Simulation summary

Q: What does HSE06 give for SrGeSi5N8 [#8]?
A: The cell volume per atom is 12 A^3/atom.

Q: What does r²SCAN+rVV10 give for NdAgTe2 [#113]?
A: The density is 6.72 g/cm3 and the ΔE vs. competing phases is 52 meV/atom.

Q: What does RPBE give for Fe22GaB6 (1 1 1) [#225]?
A: The adsorption energy of atomic nitrogen at the GGA-RPBE level is -0.56 eV.

Q: What does r²SCAN+rVV10 give for HfNb3S2 (0 0 1) [#99]?
A: The specific surface energy is 0.3 J/m².

Q: What does rev-vdW-DF2 give for CaAc2ZrTe6 [#14]?
A: The calculated min. direct gap is 0.66 eV.

Q: What does r2SCAN give for Mg3Pt4Au2Ga2Bi [I4/mmm]?
A: The cell volume per atom is 17 A^3/atom.

Q: What does r²SCAN+U give for Y4V3SiO16 [#115] (remark: the magnetic order is undecided)?
A: The max. atomic moment is 0.18 μ_B, the J_s is 0.04 T and the E(lowest non-FM order) − E(FM) is 0.0 meV per magnetic atom.

Task: estimate the r2SCAN result for CsRb3InHf2ZrSbO12 [#156].
Answer: cell volume per atom 14 A^3/atom

Task: estimate the an optimally tuned hybrid (PBE-based) result for K2HfO3 [#193].
Answer: short-range HFX fraction α_SR (tuned) 27.6 % and Wannier spread Ω of the orbital used for tuning 1.26 Å²

Task: estimate the r2SCAN result for the (111) surface of Li2Ta5Os3Ir3Al2Sn3 [C2] (remark: may be polar).
Answer: specific surface energy 2.1 J/m²

Task: estimate the r2SCAN result for the (11-2) surface of TlBa2SbO6 [C2/m] (remark: may be polar).
Answer: specific surface energy 1.1 J/m²

Q: What does r2SCAN give for WPN (10-13) [#187]?
A: The specific surface energy is 1.8 J/m².

Task: estimate the r2SCAN result for WMo35N19 [#8].
Answer: cell volume per atom 12 A^3/atom

Task: estimate the r2SCAN result for YZrRh2 (3 3 1) [#225].
Answer: specific surface energy 1.4 J/m²

Q: What does the study of doping limits (r²SCAN, against HSE06's band edges) give for CsNdTe2 [#166]?
A: The E_pin(p-type) − E_VBM is -0.43 eV and the n-type doping limit below the CBM is -0.89 eV.

Q: What does r2SCAN give for Co2NbGa [Fm-3m]?
A: The cell volume per atom is 13 A^3/atom.
As measured, Co2NbGa (Fm-3m) has a volume of 13.17 Å³/atom (diffraction).

Task: estimate the r2SCAN result for ReIrAl3 [#141].
Answer: enthalpy of formation -0.6 eV per atom

Q: What does r2SCAN give for MgHgSi2P4 [I-4]?
A: The magnetic moment is 0.0 μ_B/atom.

Q: What does r²SCANh give for Al38VN39 [P31m]?
A: The density is 3.32 g/cm3 and the ΔE vs. competing phases is 35 meV/atom.

Task: estimate the r2SCAN result for the (01-14) surface of La6SiTe5 [P-3m1].
Answer: r2SCAN E_ads(H2, molecular) -0.14 eV

Q: What does r2SCAN give for marshite (CuI)?
A: The calculated band gap is 1.7 eV.
In experiments on CuI (F-43m), the band gap is 3.1 eV (approximate value).

Task: estimate the r2SCAN result for CuB2O4 [#14].
Answer: enthalpy of formation -2.0 eV per atom

Q: What does r2SCAN give for the H interstitial in HfTaC2 [#141]?
A: The binding energy of a single interstitial H atom is -1.66 eV, the volume change on inserting one H atom is 3.1 Å³ and the total magnetic moment of the cell with one extra H atom relative to the pristine cell is 0.00 μ_B.

Task: estimate the an optimally tuned hybrid (PBE-based, with a spin-orbit correction) result for chalcopyrite Ga0.5Al0.5As [#122].
Answer: calculated lowest direct band gap minus fundamental band gap from the optimally tuned hybrid 0.00 eV